Calculated properties

r2SCAN+rVV10 gives Pb2(CO3)Br2 (space group P4/mbm, No. 127) a V/N of 20 Å³/atom. Experiment gives it a volume of 19.67 Å³/atom (diffraction).

DFT (PBEsol) gives ScCoP (space group Pnma, No. 62) a V/N of 13 Å³/atom.

PBEsol, on the structure from r2SCAN+rVV10 gives K2GeAs2 (space group Ibam, No. 72) a PBEsol high-frequency dielectric constant of 7.22.

DFT (PBEsol) gives Li2IrSn (space group F-43m, No. 216) a V/N of 15 Å³/atom.

DFT (r2SCAN) predicts that BaCu4Sb2 (space group R-3m, No. 166) has a heat of formation of -0.3 eV/atom.

DFT (r2SCAN) predicts that Cu3NbTeSe3 (space group R3m, No. 160) has a total magnetic moment per atom of 0.0 Bohr magnetons per atom.

linear response in PBEsol predicts that In3Bi2 (space group P-3m1, No. 164) has a λ of 0.88.

r2SCAN+rVV10 gives Cs2O2 (space group Immm, No. 71) a ρ_calc of 4.86 g/cm3, a formation energy with respect to competing phases of -92 meV per atom and a cohesive energy of the solid of 3.04 eV/atom. When it is measured, the density is 4.7 g/cm³ (orthorhombic).